{"compound": "CeRhAs", "space_group": "Pnma", "method": "revPBE+D3, Reuss's bound, as under hydrostatic pressure", "bulk modulus K [GPa]": 124, "measured": "bulk modulus = 70 GPa (250 K, synchrotron powder XRD in a diamond anvil cell to 2.5 GPa)"}
{"compound": "Cd4As2I3", "space_group": "Pa-3", "method": "DFT-LDA", "cell volume per atom [Å³/atom]": 29.0, "measured": "volume = 30.46 Å³/atom (diffraction)"}
{"compound": "fcc yttrium dihydride", "method": "PET-OMat (a learned potential that was trained on PBE), at its own relaxed structure and not DFT's", "ΔHf [eV atom⁻¹]": -0.71, "measured": "formation enthalpy = -219.6 kJ/mol, or -0.7587 eV/atom (quoted from Khatamian and Manchester's Y-H assessment)"}
{"compound": "erbium orthophosphate (ErPO4)", "space_group": "I4_1/amd", "method": "B3LYP", "cell length a [Å]": 6.898, "unit-cell parameter c [Å]": 6.018, "measured": "a = 6.863, c = 6.007 Å (zircon)"}